B3NiTa3 (Cmcm); the RPA on the volume (on r²SCAN's orbitals); volume by the RPA 11.04 Å³ per atom
Ag2SiTe3 (Imm2); the RPA on the volume (on r²SCAN's orbitals); volume by the RPA 29.97 Å³ per atom
Hf3ZnO (Cmcm); the RPA on the volume (on r²SCAN's orbitals); volume by the RPA 16.04 Å³ per atom
Ca2Zn(PO4)2·2H2O (P-1); the RPA on the volume (on r²SCAN's orbitals); volume by the RPA 9.77 Å³ per atom
Al3Hf2Zn (R-3m); the RPA on the volume (on r²SCAN's orbitals); volume by the RPA 16.84 Å³ per atom
AgI4K5 (I4/m); the RPA on the volume (on r²SCAN's orbitals); volume by the RPA 42.87 Å³ per atom
alpha-AlF6Li3; the RPA on the volume (on r²SCAN's orbitals); volume by the RPA 9.38 Å³ per atom
Mg2ZnS3 (Cmc21); the RPA on the volume (on r²SCAN's orbitals); volume by the RPA 21.53 Å³ per atom
CoCuHf2Sn2 (P3m1); the RPA on the volume (on r²SCAN's orbitals); volume by the RPA 17.97 Å³ per atom
Cd2P2Sr (P-3m1); the RPA on the volume (on r²SCAN's orbitals); volume by the RPA 23.52 Å³ per atom
B4Rh4Y (P4_2/nmc); the RPA on the volume (on r²SCAN's orbitals); volume by the RPA 11.59 Å³ per atom; vs measured: volume 11.59 Å³/atom (diffraction)
CS3Th4 (Cmmm); the RPA on the volume (on r²SCAN's orbitals); volume by the RPA 22.14 Å³ per atom
CdMgS2 (P-4m2); the RPA on the volume (on r²SCAN's orbitals); volume by the RPA 23.65 Å³ per atom
alpha-C2Th (C2/c); the RPA on the volume (on r²SCAN's orbitals); volume by the RPA 15.44 Å³ per atom; vs measured: volume 14.69 Å³/atom (diffraction)
O25P6Si5 (R-3); the RPA on the volume (on r²SCAN's orbitals); volume by the RPA 11.90 Å³ per atom
H4LaTh (P4/mmm); the RPA on the volume (on r²SCAN's orbitals); volume by the RPA 14.02 Å³ per atom